Simulation summary

- orthorhombic InGaTe₂ in Pmn2₁: GGA-PBEsol crystallographic density Dx 6.512 g/cm3, ⟨dNN⟩ 2.740 Å, lattice parameter a 4.292 Å, cell length b 11.33 Å, c lattice constant 4.612 Å, mean distance between the tellurium site and the 3 closest atoms 2.817 Å
- tetragonal MgAgF₄ in I4/mcm: r²SCAN crystallographic density Dx 4.967 g/cm3, ⟨dNN⟩ 2.114 Å, lattice parameter a 5.105 Å, c lattice constant 10.68 Å, mean distance between the magnesium site and the 8 closest atoms 2.163 Å
- rhombohedral W₂O₃ in R3̄c: r²SCAN crystallographic density Dx 13.06 g/cm3, ⟨dNN⟩ 2.071 Å, lattice parameter a 4.603 Å, c lattice constant 17.28 Å, mean W–neighbor distance (6 nearest neighbors) 2.102 Å
- triclinic RbTaSI₃Cl in P1: GGA-PBEsol crystallographic density Dx 4.769 g/cm3, ⟨dNN⟩ 2.638 Å, lattice parameter a 4.830 Å, cell length b 7.276 Å, c lattice constant 7.747 Å, average distance between each Cl atom and its closest neighbour 2.381 Å
- RhAu in I41/amd: r²SCAN crystallographic density Dx 15.87 g/cm3, ⟨dNN⟩ 2.796 Å, lattice parameter a 3.954 Å, c lattice constant 8.026 Å, mean distance between the gold site and the 12 closest atoms 2.810 Å
- tetragonal AgHI₂ in I4/mcm: r²SCAN crystallographic density Dx 5.728 g/cm3, ⟨dNN⟩ 2.259 Å, lattice parameter a 7.560 Å, c lattice constant 7.359 Å, mean distance between the silver site and the 8 closest atoms 3.335 Å
- akimotoite (MgSiO3) in R-3: GGA-PBEsol crystallographic density Dx 3.773 g/cm3, ⟨dNN⟩ 1.818 Å, lattice parameter a 4.748 Å, c lattice constant 13.58 Å, mean distance between the silicon site and the 6 closest atoms 1.803 Å; vs experiment: density = 3.8 g/cm³ (ilmenite, 298 K), a = 4.728, c = 13.559 Å (ilmenite type)
- monoclinic CdAlGaSe₂Te₂ in C2: r²SCAN crystallographic density Dx 4.993 g/cm3, ⟨dNN⟩ 2.514 Å, lattice parameter a 8.399 Å, cell length b 11.27 Å, c lattice constant 5.997 Å, cell angle beta (conventional cell) 133.2 °
- tetragonal Hf₂PdCu₃ in P4mm: r²SCAN crystallographic density Dx 11.75 g/cm3, ⟨dNN⟩ 2.692 Å, lattice parameter a 3.337 Å, c lattice constant 8.303 Å, mean distance between the copper site and the 10 closest atoms 2.731 Å
- rhombohedral NaRhS₂ in R3̄m: r²SCAN crystallographic density Dx 4.492 g/cm3, ⟨dNN⟩ 2.509 Å, lattice parameter a 3.609 Å, c lattice constant 18.69 Å, mean distance between the sodium site and the 6 closest atoms 2.833 Å
- LaCoSi in P4/nmm: GGA-PBEsol crystallographic density Dx 6.549 g/cm3, ⟨dNN⟩ 2.541 Å, lattice parameter a 3.991 Å, c lattice constant 7.192 Å, mean distance between the lanthanum site and the 8 closest atoms 3.022 Å; vs experiment: a = 4.083, c = 7.194 Å
- CsKPdO2 in C2/m: r²SCAN crystallographic density Dx 5.522 g/cm3, ⟨dNN⟩ 2.386 Å, lattice parameter a 9.963 Å, cell length b 6.174 Å, c lattice constant 6.381 Å, cell angle beta (conventional cell) 107.9 °